Calculated properties

Compound & Space group & System & measured & Functional & Volume [Å³ per atom] \\
\hline
Li2Ba2AsBi & P-6m2 & - & - & PBEsol & 29.2 \\
Al2CuNiCo & P3m1 & P = 12 GPa & - & EAM (force field) & 13.4 \\
Ti2CuAl2 & R3m & +1% uniaxial strain along [0001] & - & PET-OMAD-S (machine-learned potential) & 15.4 \\
TaAsS & Immm & - & - & HSE06 & 17.3 \\
Ru2Pd3Pt3 & C222 & - & - & r2SCAN & 14.7 \\
AlAu4Ag4 & Cm & biaxially strained by -2% in the (001) plane & - & HSE06 & 17.1 \\
BiAu4Hf4Sb3 & Fmm2 & - & - & rVV10 & 24.6 \\
MnCo & P3m1 & - & - & PBEsol & 10.2 \\
Ba3OS2 & P-3m1 & ordering with P3m1 symmetry, 33% of pairs unlike & - & r2SCAN+D3(BJ)-ATM & 28.3 \\
GeS2 & I-42d & +2% biaxial strain in the (100) plane & unstrained GeS2 (I-42d): volume = 22.88 Å³/atom (diffraction) & HSE06 & 25.4 \\
Pt2MnSb & I4/mmm & - & - & PBEsol & 16.1 \\
SrZnO2 & R-3m & -2% biaxial strain in the (10-10) plane & unstrained SrZnO2 (Pnma): volume = 13.90 Å³/atom (diffraction) & r2SCAN & 18.5 \\
CsKNa2Te2 & P21/m & - & - & PBEsol & 36.7 \\
monoclinic benzene (C6H6) & P21/c & P = 1 GPa & C6H6 (P21/c) at ambient pressure: volume = 8.31 Å³/atom (120 K, diffraction) & rVV10 & 8.5 \\
SnS2 & Fd-3m & at 1 GPa & - & PBEsol & 22.6 \\
BiScBa2O2Te3 & Cm & - & - & r2SCAN & 29.0 \\
PtRuCa2O6 & C2/m & - & - & vdW-DF-cx & 11.3 \\
Ir2TiWO8 & Cmm2 & biaxially strained by -1% in the (100) plane & - & LDA & 10.4 \\
VP4 & C2/c & +1.5% biaxial strain in the (100) plane & - & PBEsol & 15.7 \\
tetradymite-type Bi2Se2Te & - & - & volume = 29.43 Å³/atom (diffraction) & rev-vdW-DF2 & 30.8 \\
ZnPt3La2Sb4 & P-4m2 & - & - & PBEsol & 22.6 \\
Zr7HfC4As & R3m & - & - & MACE-MPA-0 (machine-learned potential) & 17.9 \\
Pt6CrMo & P4/mmm & biaxially strained by +3% in the (100) plane & - & r2SCAN & 15.5 \\
CdCuNaS2 & P3m1 & P = 4.5 GPa & - & r2SCAN+rVV10 & 18.2 \\
Ga2AlP3 & Cm & - & - & PET-OMat-S+D3(BJ) (machine-learned potential) & 20.2 \\
elpasolite BiNaCs2Br6 & - & - & - & r2SCAN & 37.7 \\
Co4EuAs3 & P4/mmm & - & - & MACE-MPA-0 (machine-learned potential) & 16.0 \\
Ca2B2SiO7 & P-421m & +1% uniaxial strain along [100] & unstrained Ca2B2SiO7 (P-421m): volume = 10.19 Å³/atom (diffraction) & PET-OMAD-S (machine-learned potential) & 10.1 \\
Ni6BBi2 & Fm-3m & - & - & PBEsol & 12.8 \\
MoNiCuAl & P4mm & +2% biaxial strain in the (100) plane & - & AM05 & 12.8 \\
PdCo2SiO4 & Fmm2 & biaxially strained by +3% in the (001) plane & - & r2SCAN & 11.9 \\
Ag3CuSi2Se6 & P1 & P = 2 GPa & - & PBEsol & 21.8 \\